Computed values

Task: estimate the PBE+D3(BJ) result for InGaSe2Te [R3m, No. 160].
Answer: N(E) within ~0.2 eV of EF 0.262 states/eV per atom

Q: What does DFT-LDA give for AgInPb2 [P-6m2]?
A: The bulk elastic modulus is 57 GPa.

Task: estimate the B3LYP result for CsCdCl3 [R-3m].
Answer: calculated minimum direct energy gap 4.889 eV
In the lab, CsCdCl3 (P63/mmc) shows an optical gap of 4.75 eV (optical absorption).

Q: What does PET-OMAD-S (machine-learned potential) give for Pt3Zn3In2 [Pmm2, No. 25]?
A: The minimum optical phonon frequency ω_min at the Γ point (imaginary modes negative) is -27.26 cm-1.

Q: What does rSCAN give for GaAlSb2 [P3m1, No. 156] (-4.5% equibiaxial strain in (11-20)) (remark: doubtful: the gap is so narrow that the bands may be crossed or inverted)?
A: The calculated minimum direct energy gap is 0.111 eV.

Task: estimate the GFN1-xTB (tight binding) result for rock-salt PbSe [Fm-3m].
Answer: average volume per atom 26.0 Å^3/atom
Experimentally, it has a volume of 28.67 Å³/atom (298 K, diffraction).

Q: What does GGA-PBEsol give for Na6AsPSe8 [P-4] (-1.5% biaxial strain in the (001) plane)?
A: The calculated band gap is 0.54 eV.

Task: estimate the GGA-PBE result for a 2D form of MnS2 (remark: not the ground state).
Answer: magnetization M 0.99 μ_B/atom

Q: What does r²SCAN give for Ba2TaRuO6 [P4/mmm, No. 123] (-3% strain along the [100] axis, no transverse cell relaxation)?
A: The magnetization M is 0.11 μ_B/atom.

Q: What does GW (G0W0@PBE) give for orthorhombic BaTiO3?
A: The calculated band gap is 3.91 eV.
Experiment gives BaTiO3 (perovskite, P4mm) a band gap of 3.3 eV (approximate).

Task: estimate the WC result for Ba2TiSnO6 [Fm-3m, No. 225] (remark: doubtful).
Answer: harmonic mean of the directional hole effective masses 1.105 m_0

Task: estimate the GFN1-xTB (tight binding) result for WNbS4 [P-6m2].
Answer: calculated band gap 0.00 eV

Q: What does GGA-PBEsol give for Ba3ZrTi2O9 [P4mm, No. 99] (+2.4% strain along the [100] axis, no transverse cell relaxation)?
A: The mean nearest-neighbour distance is 2.154 Å, the minimum first-shell distance around Ti is 1.871 Å and the maximum first-shell Ti–neighbour separation r_max is 2.076 Å.

Q: What does rVV10 give for MnCl2 [C2/m, No. 12] (-1.2% equibiaxial strain in (001))?
A: The unit-cell parameter a is 6.306 Å, the b lattice parameter is 3.649 Å, the cell length c is 6.198 Å, the mass density is 3.116 g/cm^3, the mean nearest-neighbour distance is 2.538 Å and the minimum first-shell distance around Cl is 2.538 Å.
In the lab, unstrained MnCl2 (C19, R-3m) shows a density of 2.977 g/cm³.

Task: estimate the r²SCAN result for HfZrC2 [P4/mmm, No. 123].
Answer: E_form -1.12 eV per atom

Q: What does PBE+U give for Rb2CrW5O18 [Cmmm, No. 65]?
A: The maximum site-projected spin moment is 2.110 μB.

Task: estimate the SevenNet-l3i5 (machine-learned potential) result for BaPbTi2O6 [P4mm, No. 99].
Answer: average volume per atom 13.4 Å^3/atom

Q: What does DFT-LDA give for a 2D form of Ga2SeTe2?
A: The N(E) within ~0.2 eV of EF is 0.365 states/eV per atom.

Task: estimate the DFT-LDA result for Sr2HfGeO6 [Fm-3m, No. 225] (constrained to the Sr2HfSnO6 lattice).
Answer: calculated minimum direct energy gap 3.452 eV

Task: estimate the r²SCAN result for HfZrTa3NbC6 [Cm, No. 8] (+1.5% uniaxial strain parallel to [001]).
Answer: calculated band gap 0.00 eV

Q: What does r²SCAN give for VNbO4 [Cmmm, No. 65] (without spin polarization)?
A: The calculated band gap is 0.00 eV.

Q: What does PET-OMAD-S (machine-learned potential) give for TaNb2V2N5 [R3m, No. 160]?
A: The average volume per atom is 9.7 Å^3/atom.

Task: estimate the r²SCAN result for W3Ge2Si4 [Cm, No. 8] (+1.5% equibiaxial strain in (100)).
Answer: maximum first-shell W–neighbour separation r_max 2.742 Å and out-of-plane strain normal to (100) -0.476 %

Task: estimate the GGA-PBEsol result for BaAg2As2 [I4/mmm, No. 139] (+4.5% strain along the [100] axis, no transverse cell relaxation).
Answer: calculated band gap 0.00 eV